Computed values

InHf$_2$NbO$_8$ (space group P1) (compare: mixture) was studied in DFT (PBE), where its volume per atom (PBE) equals 11.96 A^3/atom and its formation energy (DFT-PBE) equals -2.805 eV per atom. When Rb2SnI6 (Fm-3m) is measured, the volume is 43.36 Å³/atom (diffraction). Rb2SnI6 (space group Fm-3m) (compare: elements) was studied in DFT (PBE), where its volume per atom (PBE) equals 46.52 A^3/atom and its formation energy (DFT-PBE) equals -0.869 eV per atom. Within DFT (PBE), PmSmN$_2$ (space group R$\bar{3}$m) (compare: mixture) (remark: 4f levels left out) is found to have a volume per atom (PBE) of 16.51 A^3/atom and a formation energy (DFT-PBE) of -1.421 eV per atom. CsSrBr3 (space group Pnma) (compare: mixture) was studied in DFT (PBE), where its volume per atom (PBE) equals 42.31 A^3/atom and its formation energy (DFT-PBE) equals -2.042 eV per atom.